CdHg3STe3 in Amm2, orthorhombic, under biaxial strain of +1.6% in the (001) plane by GAM → strain energy 1.509 meV atom⁻¹, mean biaxial stress (tension positive) 0.478 GPa
GeS2 in Fdd2, +4.5% shear strain between [001] and [010] by DFT (r2SCAN) → minimum optical phonon frequency ω_min at the Γ point (imaginary modes negative) 34.77 cm-1, direction-averaged optical dielectric constant 4.273, isotropically averaged refractive index n(λ → ∞) 2.067 [expt.: unstrained GeS2 (orthorhombic, Fdd2): refractive index = 2.3 (single crystal, greatest principal value, yellow light)]
CsLiZnTe2 in I-4m2, tetragonal by rSCAN → V/N 31.7 Å³ per atom
ZnAs in Pbca, orthorhombic, at a pressure of 12 GPa by DFT (r2SCAN) → minimum optical phonon frequency ω_min at the Γ point (imaginary modes negative) 50.17 cm-1, average lattice thermal conductivity at room temperature 4.984 W m⁻¹ K⁻¹, mean phonon thermal conductivity κ_ph at room temperature, excluding phonon-isotope scattering 5.020 W m⁻¹ K⁻¹ [expt.: ZnAs (Pbca) at ambient pressure: thermal conductivity = 2 W/(m K) (295 K, total conductivity measured at 2-400 K)]
Mg2HgZnTe4 in Pmm2, orthorhombic, under biaxial strain of +0.8% in the (100) plane by DFT (PBEsol) → V/N 32.5 Å³ per atom
Hg3Zn4Se7 in I-4m2 by TASK → hole conductivity effective mass (directional harmonic mean) 0.234 m_0
BaSiP2O8 in C2/m, monoclinic by optB86b-vdW (remark: doubtful: it includes the strain energy of another functional's geometry) → ΔH_f -2.78 eV per atom
Ag2Ga2SeTe3 in C2, monoclinic by HSEsol → V/N 28.2 Å³ per atom
W2CuPd3 in Pmm2, orthorhombic, with the lattice vectors of W2PtPd3 by r2SCAN+SOC → density of states within about 0.2 eV of the Fermi energy 0.558 states/eV per atom
Pb3CdTe4 in Pmmm, orthorhombic, under biaxial strain of -1% in the (001) plane by DFT (r2SCAN) (remark: without LO-TO splitting) → highest optical phonon frequency at Γ 115 cm-1
ZrSnS3Te in P3m1, trigonal by r2SCAN+D3(BJ) → ΔH_f -1.06 eV per atom
Ca3WO6 in P21/c, +2.4% biaxial strain in the (100) plane, other dimensions held by PET-OMat-S (machine-learned potential) → strain energy 12.69 meV atom⁻¹, mean biaxial stress (tension positive) 5.978 GPa